Simulation summary

## HNa$_3$Te in No. 221
DFT (r2SCAN) results
cell length a: 4.722 Å
measured: a = 4.767 Å (cubic antiperovskite, 300 K, synchrotron powder XRD)

## BaCuGa$_2$Pd in No. 129
hybrid DFT (HSE06) results
D(E) averaged from about 0.2 eV below to about 0.2 eV above E$_F$: 0.381 states/eV per atom

## Co$_8$Mn$_4$PbSb$_3$ in No. 221
DFT (PBEsol) results
atomic volume: 13 Å^3/atom

## Pd$_2$PtSn$_2$ in No. 36, (1 0 0) surface plane, 8.6-Å-thick slab
PET-OMat-S (machine-learned potential) results
surface energy γ: 1.0 J m⁻²

## InPd$_4$Sb$_3$ in No. 44
PET-MAD-S 1.6 (machine-learned potential) results
heat of formation: -0.5 eV per atom

## AgCl$_3$Cs in No. 139, neutral C interstitial ($\mathrm{C_{i}}$), 40-atom cell, μ$_i$ = μ$_i$(pure element)
DFT (r2SCAN) results
E$_{form}$: 3.3 eV

## Al$_2$Ir$_3$Mn in No. 164, (10$\bar{1}$0) surface plane, 3.7-Å-thick slab
hybrid DFT (HSE06) results
D(E) averaged from about 0.2 eV below to about 0.2 eV above E$_F$: 0.499 states/eV per atom
spin polarisation in the vicinity of the Fermi level: 19.32 %
maximum site-projected spin moment: 4.098 μB

## Mn2CoGa in F-43m, Ge substituting for Ga, 1 in 8
DFT (r2SCAN) results
D(E) averaged from about 0.4 eV below to about 0.4 eV above E$_F$: 0.358 states/eV per atom
spin polarisation in the vicinity of the Fermi level: 17.78 %
net spin magnetic moment per cell: 65 μB
maximum site-projected spin moment: 3.611 μB

## ordered LaAs$_{0.5}$Sb$_{0.5}$ in No. 123, (1 1 0) surface plane, 9.4-Å-thick slab
DFT (r2SCAN) results
IP: 3.9 eV

## F$_6$Rb$_2$Tc in No. 164, neutral F-site vacancy ($\mathrm{V_{F}}$), 27-atom simulation cell
N12 results
remark: doubtful: the average over energy may be far from the value at the Fermi level itself, and can even change the other way
D(E) averaged from about 0.4 eV below to about 0.4 eV above E$_F$: 0.963 states/eV per atom

## CuH$_2$K in No. 12, (1 1 0) surface plane, 8.3-Å-thick slab
DFT (r2SCAN) results
surface energy γ: 0.4 J m⁻²

## antimony sulfide (Sb$_2$S$_3$), 2D sheet
sX-LDA results
electron affinity χ: 4.2 eV

## TiTa4W5 in P4/mmm, (110) surface, 4.5 Å film
DFT (r2SCAN) results
⟨d$_{NN}$⟩: 2.634 Å
film thickness t from the outermost nuclear positions: 2.201 Å
shortest interatomic distance d$_{min}$: 2.597 Å

## CdGaInSe$_2$Te$_2$ in No. 5
HISS+SOC results
calculated largest E$_g$ near the Fermi energy: 1.981 eV
calculated occupied-unoccupied gap: 1.981 eV

## Hf$_2$PSe$_2$ in No. 166, 2D sheet, 3L
r²SCAN+D3(BJ) results
⟨d$_{NN}$⟩: 2.630 Å
geometric thickness (center to center of the outermost atoms): 24.66 Å
average interlayer spacing: 9.234 Å

## CrFeRe$_8$Si$_6$ in No. 121
DFT (r2SCAN) results
D$_{calc}$: 13.92 g cm⁻³
⟨d$_{NN}$⟩: 2.446 Å
cell length a: 9.384 Å
c lattice constant: 4.785 Å
mean interatomic distance between chromium and its 6 nearest neighbouring atoms: 2.467 Å
mean interatomic distance between iron and its 6 nearest neighbouring atoms: 2.440 Å

## NaORb in No. 129, (1 0 0) surface plane, 4.0-Å-thick slab
PET-MAD-S 1.6 (machine-learned potential) results
surface energy γ: 0.2 J m⁻²

## ordered Hg$_{0.75}$Zn$_{0.25}$S in No. 8, (0 1 0) surface plane, 4.0-Å-thick slab
HISS+SOC results
remark: doubtful: it includes the strain energy of another functional's geometry
surface energy γ: 0.2 J m⁻²

## As$_2$Na$_2$Th in No. 164, (10$\bar{1}$1) surface plane, 17.2-Å-thick slab
r²SCAN+SOC results
electron affinity χ: 4.1 eV

## Ti3MoCu2 in P4/mmm
DFT (LDA) results
D(E) averaged from about 0.4 eV below to about 0.4 eV above E$_F$: 1.098 states/eV per atom

## In$_3$NiRh$_2$Y$_3$ in No. 189, (10$\bar{1}$0) surface plane, 6.4-Å-thick slab
DFT (PBEsol) results
surface energy γ: 1.5 J m⁻²

## CrN$_6$Ti$_5$ in No. 12, (0 1 0) surface plane, 8.9-Å-thick slab
DFT (PBEsol) results
remark: not the ground state
calculated band gap: 0.0 eV

## NbNiO$_4$ in No. 12, (1 0 0) surface plane, 11.4-Å-thick slab
hybrid DFT (HSE06) results
net magnetic moment μ: 0.2 μ_B/atom

## Mo$_5$Ta$_3$ in No. 107
DFT (PBEsol) results
D(E) averaged from about 0.2 eV below to about 0.2 eV above E$_F$: 0.492 states/eV per atom
isotropic shear modulus μ (Hill approximation): 104.1 GPa
polycrystalline Young's modulus (Hill): 274.9 GPa
elastic stiffness coefficient c$_{11}$: 387.9 GPa
elastic stiffness coefficient c$_{12}$: 211.7 GPa
elastic stiffness coefficient c$_{13}$: 169.0 GPa

## hexagonal tungsten carbide in No. 187, Pb dopant on a W site ($\mathrm{Pb_{W}}$), 1/18 substitution
MS-PBEl results
D(E) averaged from about 0.4 eV below to about 0.4 eV above E$_F$: 0.195 states/eV per atom

## MgSc2Zr in P4/mmm, Hf substituting for Zr, 1 in 8
DFT (PBEsol) results
substitutional energy: 0.1 eV

## AlAs$_3$Ga$_7$N$_5$ in No. 8, neutral antisite Ga on the As sublattice ($\mathrm{Ga_{As}}$) (site 1 of 3), 32-atom simulation cell
BEEF-vdW results
D(E) averaged from about 0.4 eV below to about 0.4 eV above E$_F$: 0.098 states/eV per atom

## AlCaSiZn$_2$ in No. 44, (1 0 0) surface plane, 12.0-Å-thick slab
DFT (r2SCAN) results
⟨d$_{NN}$⟩: 2.601 Å
film thickness t from the outermost nuclear positions: 10.39 Å
shortest interatomic distance d$_{min}$: 2.404 Å

## FeScSi in No. 129, neutral Sc-site vacancy ($\mathrm{V_{Sc}}$), 24-atom cell, μ$_i$ = μ$_i$(pure element)
hybrid DFT (HSE06) results
remark: doubtful: it includes the strain energy of another functional's geometry
E$_{form}$: 3.8 eV

## Ga$_2$Rh$_2$Sr in No. 139, neutral N interstitial ($\mathrm{N_{i}}$), 25-atom cell, μ$_i$ = μ$_i$(pure element)
DFT (r2SCAN) results
E$_{form}$: 0.5 eV

## CaSn2O3 in Pnma, N substituting for O (site 2 of 2), 8.33% N
DFT (LDA) results
net spin magnetic moment per cell: 1 μB
maximum site-projected spin moment: 0.484 μB

## AuGeZr$_4$ in No. 124, (1 0 1) surface plane, 6.3-Å-thick slab
DFT (r2SCAN) results
⟨d$_{NN}$⟩: 2.784 Å
film thickness t from the outermost nuclear positions: 4.743 Å
shortest interatomic distance d$_{min}$: 2.697 Å